orthorhombic GdCoNi4 (space group Cmmm, orthorhombic) was studied in DFT-PBEsol, where its mean atomic volume equals 13.2 A^3/atom. Within MACE-MPA-0+D3(BJ) (machine-learned potential), monoclinic In2AlGaP3As (space group Pm, monoclinic) is found to have a mean atomic volume of 23.6 A^3/atom. Within HSE06@PBE, rhombohedral NaTaN2 (space group R-3m, rhombohedral) is found to have a calculated direct gap E_g,dir of 3.147 eV. Within HSE06@PBE, trigonal MgCd2S2Se (space group P3m1, trigonal) is found to have a calculated energy gap of 2.28 eV. tetragonal YNi2Si2 (space group I4/mmm, tetragonal) was studied in PET-MAD-S 1.6 (machine-learned potential), where its mean atomic volume equals 14.8 A^3/atom. In the lab, YNi2Si2 (I4/mmm) shows a volume of 14.97 Å³/atom (diffraction). Mg2ZnCl6 (space group C2/m) was studied in PET-OMat-S+D3(BJ) (machine-learned potential), where its mean atomic volume equals 21.8 A^3/atom. A neutral Ge antisite on the Bi site (site 2 of 2) in trigonal GeBi4Te7 (space group P-3m1, trigonal) (36-atom supercell, referenced to the pure elements) was studied in rVV10 (remark: doubtful: it includes the strain energy of another functional's geometry), where its formation energy E_f equals 0.55 eV. InGa2AlO6 (space group Cm) was studied in DFT-PBEsol (remark: doubtful), where its hole conductivity effective mass (directional harmonic mean) equals 3.760 m0. Within DFT-PBEsol, monoclinic SnSiO4 (space group P2, monoclinic) is found to have an effective mass of electrons of 0.49 m0. Within DFT-PBEsol, the trigonal LiCuClBr (11-20) surface (space group P3m1, trigonal) (slab thickness = 5.8 Å) is found to have a mean nearest-neighbor separation of 2.302 angstrom, a z_max − z_min of the slab's atomic positions of 4.307 angstrom and a shortest nearest-neighbor distance of 2.214 angstrom. Within PBE+D3, Se substituting for Cl (next to 1 Li) in Cs2LiInCl4 (space group P4mm) (1 in 16) is found to have a calculated maximum gap around the Fermi energy of 2.664 eV and a calculated energy separation between the highest filled and lowest empty states of 0.000 eV. Within DFT (LDA), a neutral In antisite on the Al site in trigonal In2AlSb3 (space group P3m1, trigonal) (supercell size: 24 atoms) is found to have an average displacement of first-nearest-neighbor atoms away from the defect site of 0.105 angstrom and a maximum atomic displacement in the host lattice of 0.134 angstrom.